{"compound": "AgHgZnInSeS3", "space_group": "P1", "method": "r2SCAN meta-GGA", "average volume per atom [A^3/atom]": 24.3}
{"compound": "cubic Sc6Fe17Ga6Sb", "space_group": "Fm-3m", "method": "r2SCAN meta-GGA", "average volume per atom [A^3/atom]": 14.9}
{"compound": "tetragonal SrLa3Mn4Sn4", "space_group": "P4/nmm", "method": "r2SCAN meta-GGA", "average volume per atom [A^3/atom]": 26.9}
{"compound": "orthorhombic LaIrO3", "space_group": "Cmcm", "method": "r2SCAN meta-GGA", "average volume per atom [A^3/atom]": 12.5}
{"compound": "orthorhombic Na2N", "space_group": "Imm2", "method": "rev-vdW-DF2", "average volume per atom [A^3/atom]": 24.6}
{"compound": "Mg5Zn3Se16", "space_group": "R-3", "method": "r2SCAN meta-GGA", "average volume per atom [A^3/atom]": 21.9}
{"compound": "hexagonal SmIn2Ga3O9", "space_group": "P63cm", "method": "r2SCAN meta-GGA", "average volume per atom [A^3/atom]": 11.9}
{"compound": "tetragonal Li4Ge9O20", "space_group": "I41/a", "method": "r²SCAN+U", "average volume per atom [A^3/atom]": 11.2}
{"compound": "monoclinic GaBO3 (gallium borate)", "space_group": "P21", "method": "r2SCAN meta-GGA", "average volume per atom [A^3/atom]": 10.2, "experimental value": "GaBO3 (R-3c): volume 8.53 Å³/atom (100 K, diffraction)"}
{"compound": "W7MoTe16", "space_group": "Pm", "method": "HSE06 hybrid DFT", "average volume per atom [A^3/atom]": 28.8}
{"compound": "orthorhombic Fe7Te6", "space_group": "Cmm2", "method": "r2SCAN meta-GGA", "average volume per atom [A^3/atom]": 23.8}
{"compound": "titanium tin carbide MAX phase", "method": "GGA-PBEsol", "average volume per atom [A^3/atom]": 14.5}
{"compound": "orthorhombic Ac2Po3S2", "space_group": "Cmcm", "method": "r2SCAN meta-GGA", "average volume per atom [A^3/atom]": 32.6}
{"compound": "β-iron monoboride", "method": "r2SCAN meta-GGA", "average volume per atom [A^3/atom]": 8.1, "experimental value": "volume 8.23 Å³/atom (300 K, diffraction)"}
{"compound": "Na3Co4As4", "space_group": "I-43m", "method": "r2SCAN meta-GGA", "average volume per atom [A^3/atom]": 16.6}
{"compound": "rhombohedral La3Au3BiSb3", "space_group": "R3c", "method": "HSE06 hybrid DFT", "average volume per atom [A^3/atom]": 26.7}
{"compound": "rhombohedral Mn6TeO12", "space_group": "R-3", "method": "HSE06 hybrid DFT", "average volume per atom [A^3/atom]": 10.5}
{"compound": "GdAgO3", "space_group": "Pbcm", "method": "r2SCAN meta-GGA", "average volume per atom [A^3/atom]": 13.6}
{"compound": "DyHS", "space_group": "P63/mmc", "method": "r²SCAN+rVV10", "average volume per atom [A^3/atom]": 14.8}
{"compound": "trigonal PbGe2O6", "space_group": "P321", "method": "r2SCAN meta-GGA", "average volume per atom [A^3/atom]": 10.7}
{"compound": "KAcS2", "space_group": "P4/mmm", "method": "r²SCAN+rVV10", "average volume per atom [A^3/atom]": 26.6}
{"compound": "trigonal Mg7TiNbO6N3", "space_group": "P3m1", "method": "r2SCAN meta-GGA", "average volume per atom [A^3/atom]": 9.6}
{"compound": "orthorhombic Ru3AlB2", "space_group": "Pmm2", "method": "r2SCAN meta-GGA", "average volume per atom [A^3/atom]": 11.1}
{"compound": "rhombohedral Cs3In13As10", "space_group": "R3m", "method": "r²SCAN+rVV10", "average volume per atom [A^3/atom]": 29.7}
{"compound": "calcium metaborate-I", "method": "r2SCAN meta-GGA", "average volume per atom [A^3/atom]": 11.0, "experimental value": "volume 10.98 Å³/atom (diffraction)"}
{"compound": "orthorhombic AgCd3", "space_group": "Pmmn", "method": "r2SCAN meta-GGA", "average volume per atom [A^3/atom]": 19.8}
{"compound": "cubic Ac4Ge3", "space_group": "I-43d", "method": "r2SCAN meta-GGA", "average volume per atom [A^3/atom]": 33.6}
{"compound": "cubic TlBi3", "space_group": "Pm-3m", "method": "r²SCAN+rVV10", "average volume per atom [A^3/atom]": 30.8}
{"compound": "trigonal Cs3NaMo2O8", "space_group": "P-3m1", "method": "r²SCAN+rVV10", "average volume per atom [A^3/atom]": 19.8}
{"compound": "Ti3NbN4", "space_group": "P3m1", "method": "r2SCAN meta-GGA", "average volume per atom [A^3/atom]": 9.8}
{"compound": "Hg8S", "space_group": "P-62m", "method": "r²SCAN+rVV10", "average volume per atom [A^3/atom]": 24.4}
{"compound": "orthorhombic W3O8", "space_group": "Cmmm", "method": "r²SCAN+U", "average volume per atom [A^3/atom]": 11.4}